Calculated properties

| compound | space group | system | observed | method | result |
|---|---|---|---|---|---|
| Pb4Se2Te3Zn | R3m | constrained to the Pb4CdSe2Te3 lattice | - | HISS | calculated minimum direct band gap 1.259 eV |
| Ca4O5Zn | I4 | applied [001]–[110] shear of +1.8% | - | HISS | calculated minimum direct band gap 5.965 eV; strain energy per atom 1.040 meV/atom; shear component of the stress tensor 1.432 GPa |
| 2H-MoTe2 | P63/mmc | applied [11-20]–[0001] shear of +3.6% | MoTe2 (P63/mmc): smallest direct gap 1.06 eV (roughly, as the A exciton's energy, at an unstated temperature, by spectroscopic ellipsometry, on exfoliated multilayer flakes) | HISS+SOC | calculated minimum direct band gap 1.245 eV |
| BrCl | Cmcm | +1% biaxial strain parallel to (100) | - | HSE06+D3 | calculated minimum direct band gap 3.271 eV |
| AgCuIn2Te4 | I-42m | +2% (001) biaxial strain, out-of-plane dimension fixed | - | B3LYP | calculated minimum direct band gap 0.799 eV |
| chalcopyrite GeMgP2 | - | - | GeMgP2 (sphalerite, F-43m): band gap 2.0 eV | TASK | calculated minimum direct band gap 2.352 eV |
| MoO4Sr | P4/nbm | - | - | PBEsol | calculated minimum direct band gap 3.167 eV |
| In2AlN3 | P3m1 | -0.5% uniaxial strain along [0001] | - | N12 | calculated minimum direct band gap 0.530 eV |